Formula & Space group & Theory & Result & observed \\
\hline
Pt2BiTe & R-3m & r²SCAN+rVV10 & heat of formation -0.15 eV per atom & - \\
Mn3B4 & Immm, no. 71 & DFT (PBE) & cell volume per atom 8.0 Å^3/atom & volume 8.24 Å³/atom (diffraction) \\
NiEr2Ge6 & Amm2, no. 38 & a learned potential, at 300 K with vibrations, on a structure that the potential relaxed and DFT didn't & finite-temperature volume V at 300 K (MLIP, vibrations included) 18.76 Å^3/atom & - \\
VTl3O4 & P-3, no. 147 & r²SCAN+rVV10 & net magnetic moment μ 0.00 μB/atom & - \\